{"compound": "V3Mo (1 1 0)", "space_group": "Fm-3m", "system": "film thickness 8.5 Å", "method": "DFT (r2SCAN)", "vacuum work function [eV]": 4.73}
{"compound": "Ca4BiTe2I (1 0 0)", "space_group": "I4/mmm", "system": "film thickness 6.3 Å", "method": "hybrid DFT (HSE06)", "calculated minimum direct band gap [eV]": 2.264}
{"compound": "Ni2As", "space_group": "Fm-3m", "system": "Pt substituting for Ni, 1 in 16", "method": "hybrid DFT (HSE06)", "remark": "doubtful: it includes the strain energy of another functional's geometry", "energy of substitution [eV]": 0.03}
{"compound": "SnGeSi2O8", "space_group": "Pm", "method": "DFT-PBEsol", "static dielectric constant ε0": 12.5}
{"compound": "SnSe (1 1 0)", "space_group": "I4/mmm", "system": "film thickness 12.1 Å", "method": "DFT (r2SCAN)", "E_surf [J/m²]": 0.15}
{"compound": "GaGe2Sb", "space_group": "I-42d", "system": "neutral Ga_Sb, 32-atom host supercell, chemical potentials taken from the elemental phases", "method": "hybrid DFT (HSE06)", "remark": "doubtful: it includes the strain energy of another functional's geometry", "defect formation enthalpy ΔHf [eV]": 0.61}
{"compound": "SrAs", "space_group": "Immm", "system": "neutral As_i, 32-atom host supercell, Sr-rich regime", "method": "TPSS", "remark": "doubtful: it includes the strain energy of another functional's geometry", "defect formation enthalpy ΔHf [eV]": 2.05}
{"compound": "HfSn2Se6", "system": "two-dimensional (2D) nanosheet", "method": "hybrid DFT (HSE06)", "conduction band minimum below the vacuum level [eV]": 5.59}
{"compound": "CuCNS", "space_group": "P63mc", "experimental value": "band gap = 3.6 eV", "method": "HISS", "calculated maximum gap around the Fermi energy [eV]": 4.031, "calculated HOMO-LUMO gap [eV]": 4.031}
{"compound": "PtNi2Cu3", "space_group": "P-6m2", "method": "SevenNet-0 (machine-learned potential)", "atomic volume [Å3/atom]": 12.3}
{"compound": "SrLa3Li2", "space_group": "P4/mmm", "method": "DFT (r2SCAN)", "electronic density of states near the Fermi level (within about 0.4 eV) [states/eV per atom]": 1.476}
{"compound": "AgTlO2 (11-20)", "space_group": "R-3m", "system": "film thickness 12.0 Å", "method": "DFT-PBEsol", "remark": "doubtful", "vacuum work function [eV]": 5.27}
{"compound": "Sc4C2F", "space_group": "R-3m", "system": "neutral V_Sc (6-fold site), 28-atom host supercell, chemical potentials taken from the elemental phases", "method": "PET-MAD-S 1.6 (machine-learned potential)", "defect formation enthalpy ΔHf [eV]": 2.90}
{"compound": "Ta4Ru5Zn", "space_group": "P4/mmm", "method": "DFT (LDA)", "calculated band gap Eg [eV]": 0.00}
{"compound": "Sn3Ge5SeTe7", "space_group": "P1", "system": "neutral V_Sn (site 1 of 3), 32-atom host supercell, chemical potentials taken from the elemental phases", "method": "DFT-PBEsol", "remark": "doubtful", "defect formation enthalpy ΔHf [eV]": 0.65}
{"compound": "CaGe2O5", "space_group": "Pbam", "system": "As_O (site 1 of 4), 1 of 20 replaced", "method": "hybrid DFT (HSE06)", "calculated HOMO-LUMO gap [eV]": 1.017, "M_tot per cell [μ_B]": 1, "maximum local spin moment [μ_B]": 0.420}
{"compound": "CrMnAl2 (1 1 0)", "space_group": "P4mm", "system": "film thickness 6.1 Å", "method": "HSEsol", "electronic density of states near the Fermi level (within about 0.2 eV) [states/eV per atom]": 0.252}
{"compound": "Sr6AgCu", "space_group": "P-31c", "system": "Pd_Ag, 1 of 4 replaced", "method": "DFT (r2SCAN)", "energy of substitution [eV]": -0.98}
{"compound": "Ca2GeO4", "space_group": "Fddd", "system": "Al_Ge, 1 of 6 replaced", "method": "HISS", "calculated maximum gap around the Fermi energy [eV]": 5.000, "calculated HOMO-LUMO gap [eV]": 0.738, "M_tot per cell [μ_B]": 1, "maximum local spin moment [μ_B]": 0.230}
{"compound": "TiTaFeCo", "space_group": "F-43m", "system": "neutral Ta_Co, 32 atoms per supercell", "method": "DFT-PBEsol", "remark": "doubtful", "M_tot per cell [μ_B]": 10.19}
{"compound": "CdZn3S3Se", "space_group": "Pmm2", "system": "neutral V_S (site 2 of 3), 32-atom host supercell, chemical potentials taken from the elemental phases", "method": "DFT-PBEsol", "defect formation enthalpy ΔHf [eV]": 2.81}
{"compound": "CaCuIn2 (0 1 0)", "space_group": "Cmcm", "system": "film thickness 10.6 Å", "method": "DFT-PBEsol", "vacuum work function [eV]": 2.95}
{"compound": "2H-CuAlO2 (10-10)", "system": "film thickness 9.9 Å", "method": "r2SCAN+D3(BJ)", "E_surf [J/m²]": 1.42}
{"compound": "H4CoO2Br2", "space_group": "C2/m", "system": "I substituting for Br, 1 in 6", "method": "TM", "M_tot per cell [μ_B]": 9, "maximum local spin moment [μ_B]": 2.573}